crystal; space group; case; theory; result; lab value
ordered In0.25Al0.75N; P3m1, No. 156; ε_[0001] = +2%, uniaxial; r²SCAN; "unit-cell parameter a 3.190 Å; unit-cell parameter c 10.68 Å; mass density 4.446 g/cm^3; average nearest-neighbour interatomic distance 1.924 Å; min. N–1NN distance 1.882 Å; largest N–ligand distance in the first coordination shell 2.078 Å"; -
Au2SbTe; Cm, No. 8; -; PBEsol; "unit-cell parameter a 7.153 Å; unit-cell edge length b 4.151 Å; unit-cell parameter c 6.704 Å; mass density 11.50 g/cm^3; average nearest-neighbour interatomic distance 2.747 Å; average distance from Te to its 3 nearest neighbors 2.774 Å"; -
ordered Zn2Ga0.5Al0.5; Pmmm, No. 47; -; r²SCAN; "unit-cell parameter a 2.912 Å; unit-cell edge length b 3.906 Å; unit-cell parameter c 8.021 Å; mass density 6.520 g/cm^3; average nearest-neighbour interatomic distance 2.666 Å"; -
Fe2CoSi; I-4m2, No. 119; -; r²SCAN; "unit-cell parameter a 3.936 Å; unit-cell parameter c 5.565 Å; mass density 7.654 g/cm^3; average nearest-neighbour interatomic distance 2.410 Å; average distance from Co to its 8 nearest neighbors 2.410 Å"; -
Nb3Te2; I4/mmm, No. 139; +1% (001) biaxial strain; r²SCAN+D3(BJ); "unit-cell parameter a 3.527 Å; unit-cell parameter c 18.15 Å; mass density 7.854 g/cm^3; average nearest-neighbour interatomic distance 2.890 Å; min. Te–1NN distance 2.884 Å; largest Te–ligand distance in the first coordination shell 2.961 Å"; -
CsKAuP; P2_1/m, No. 11; pressure: 2 GPa; r²SCAN; "unit-cell parameter a 6.110 Å; unit-cell edge length b 6.141 Å; unit-cell parameter c 6.590 Å; mass density 5.648 g/cm^3; average nearest-neighbour interatomic distance 2.896 Å; min. Au–1NN distance 2.398 Å"; -
C49 zirconium disilicide; -; ε_[100] = -3%, uniaxial; r²SCAN; "unit-cell parameter a 3.578 Å; unit-cell edge length b 15.02 Å; unit-cell parameter c 3.691 Å; mass density 4.936 g/cm^3; average nearest-neighbour interatomic distance 2.553 Å; min. Si–1NN distance 2.385 Å"; "ZrSi2 (Cmcm): a = 3.698, b = 14.761, c = 3.665 Å (X-ray powder diffraction, on the paper's own axes); unstrained ZrSi2 (orthorhombic, Cmcm): density = 4880 kg/m³, or 4.88 g/cm³"
ordered Ge0.375Si0.625; R3m, No. 160; -; HSE06; "unit-cell parameter a 3.906 Å; unit-cell parameter c 38.28 Å; mass density 3.528 g/cm^3; average nearest-neighbour interatomic distance 2.381 Å; min. Si–1NN distance 2.354 Å; largest Si–ligand distance in the first coordination shell 2.409 Å"; -
ordered Cs0.5Rb0.5MgP; P4mm, No. 99; -; r²SCAN; "unit-cell parameter a 4.505 Å; unit-cell parameter c 8.305 Å; mass density 3.241 g/cm^3; average nearest-neighbour interatomic distance 2.942 Å; average distance from Mg to its 4 nearest neighbors 2.640 Å"; -
gamma-Ge3N4; Fd-3m; +3% uniaxial strain along [111]; r²SCAN; "unit-cell parameter a 8.280 Å; mass density 6.414 g/cm^3; average nearest-neighbour interatomic distance 1.935 Å; min. Ge–1NN distance 1.899 Å; largest Ge–ligand distance in the first coordination shell 2.007 Å; mean transverse strain ε_trans -0.332 %"; unstrained Ge3N4 (γ, spinel, Fd-3m): a = 8.213 Å, density = 6.57 g/cm³
strontium pyroantimonate weberite; -; -; r²SCAN; "unit-cell parameter a 7.483 Å; unit-cell edge length b 10.40 Å; unit-cell parameter c 7.714 Å; mass density 5.873 g/cm^3; average nearest-neighbour interatomic distance 2.054 Å; min. O–1NN distance 1.931 Å"; a = 7.456, b = 10.371, c = 7.686 Å (powder, on the paper's own axes)
ZnCdSSe; Cm; +1% biaxial strain in the (001) plane; r²SCAN; "unit-cell parameter a 15.27 Å; unit-cell edge length b 4.089 Å; unit-cell parameter c 7.051 Å; mass density 4.952 g/cm^3; average nearest-neighbour interatomic distance 2.431 Å; min. S–1NN distance 2.320 Å"; -